SevenNet-0 (machine-learned potential) run on monoclinic SnTiHf2O8 (#3) finished: VRH shear modulus G = 72.82 GPa, VRH Young's modulus = 192.6 GPa, polycrystalline Poisson's ratio ν (Hill average) = 0.322, longitudinal sound velocity v_l (polycrystalline) = 6.068 km s⁻¹, aggregate shear-wave velocity V_S = 3.107 km s⁻¹, elastic Debye temperature θ_D = 453.2 K
DFT-PBEsol run on CdSiMoO6 (P312) finished: VRH shear modulus G = 53.75 GPa, VRH Young's modulus = 143.0 GPa, elastic stiffness coefficient c11 = 298.5 GPa, elastic stiffness coefficient c12 = 163.0 GPa, elastic stiffness coefficient c13 = 78.51 GPa
PET-OMAD-S (machine-learned potential) run on NbTa5C6 (P-3m1) finished: VRH shear modulus G = 152.3 GPa, VRH Young's modulus = 390.9 GPa, elastic stiffness coefficient c11 = 495.2 GPa, elastic stiffness coefficient c12 = 179.9 GPa, elastic stiffness coefficient c13 = 229.6 GPa, elastic stiffness coefficient c33 = 439.6 GPa
PET-OMat-S+D3(BJ) (machine-learned potential) run on ScInN2 (P-4m2) finished: VRH shear modulus G = 44.41 GPa, VRH Young's modulus = 119.8 GPa, elastic stiffness coefficient c11 = 218.8 GPa, elastic stiffness coefficient c12 = 69.60 GPa, elastic stiffness coefficient c13 = 110.9 GPa, elastic stiffness coefficient c33 = 167.3 GPa
PET-MAD-S 1.6 (machine-learned potential) run on hexagonal cadmium telluride (#181) finished: VRH shear modulus G = 16.55 GPa, VRH Young's modulus = 44.03 GPa, polycrystalline Poisson's ratio ν (Hill average) = 0.330, longitudinal sound velocity v_l (polycrystalline) = 3.205 km s⁻¹, aggregate shear-wave velocity V_S = 1.614 km s⁻¹, elastic Debye temperature θ_D = 170.9 K [experiment: CdTe (F-43m): shear modulus 14.2 GPa; CdTe (cubic, F-43m): Young's modulus 36.52 GPa, Debye temperature 162 K (300 K); CdTe (zincblende, F-43m): Poisson's ratio 0.41, longitudinal speed of sound 3.35 km/s, transverse speed of sound 1.7 km/s (300 K)]
MACE-MPA-0 (machine-learned potential) run on zinc-blende AlP (F-43m) finished: VRH shear modulus G = 44.38 GPa, VRH Young's modulus = 115.3 GPa, elastic stiffness coefficient c11 = 131.0 GPa, elastic stiffness coefficient c12 = 78.37 GPa, elastic stiffness coefficient c44 = 62.96 GPa, polycrystalline Poisson's ratio ν (Hill average) = 0.300
EAM (force field) run on rhombohedral Cu3Co (#166) finished: VRH shear modulus G = 53.68 GPa, VRH Young's modulus = 142.1 GPa, elastic stiffness coefficient c11 = 233.8 GPa, elastic stiffness coefficient c12 = 99.88 GPa, elastic stiffness coefficient c13 = 75.72 GPa, elastic stiffness coefficient c33 = 238.9 GPa
SevenNet-0 (machine-learned potential) run on hcp elemental silver finished: VRH shear modulus G = 17.77 GPa, VRH Young's modulus = 50.06 GPa, elastic stiffness coefficient c11 = 116.5 GPa, elastic stiffness coefficient c12 = 81.78 GPa, elastic stiffness coefficient c13 = 75.10 GPa, elastic stiffness coefficient c33 = 121.4 GPa [experiment: Ag (Fm-3m): Young's modulus 83 GPa (bulk reference value); Ag (fcc, Fm-3m): shear modulus 30.3 GPa]
PET-OMat-S (machine-learned potential) run on monoclinic NiPtZr2Si4 (#6) finished: VRH shear modulus G = 57.20 GPa, VRH Young's modulus = 151.7 GPa
MACE-MPA-0 (machine-learned potential) run on Ag2Co3 (R-3m) finished: VRH shear modulus G = 41.01 GPa, VRH Young's modulus = 111.0 GPa, elastic stiffness coefficient c11 = 240.4 GPa, elastic stiffness coefficient c12 = 117.2 GPa, elastic stiffness coefficient c13 = 63.41 GPa, elastic stiffness coefficient c33 = 191.1 GPa
rigid-ion Morse (force field) run on cubic perovskite BZO finished: VRH shear modulus G = 104.3 GPa, VRH Young's modulus = 262.3 GPa, elastic stiffness coefficient c11 = 375.9 GPa, elastic stiffness coefficient c12 = 82.81 GPa, elastic stiffness coefficient c44 = 82.80 GPa, polycrystalline Poisson's ratio ν (Hill average) = 0.258 [experiment: shear modulus 97.2 GPa (polycrystal, 96% dense, 298 K), Young's modulus 243 GPa, Poisson's ratio 0.31]
DFT-PBEsol run on tetragonal SrSe2 (#140) finished: VRH shear modulus G = 26.19 GPa, VRH Young's modulus = 66.17 GPa, elastic stiffness coefficient c11 = 73.49 GPa, elastic stiffness coefficient c12 = 49.24 GPa, elastic stiffness coefficient c13 = 25.00 GPa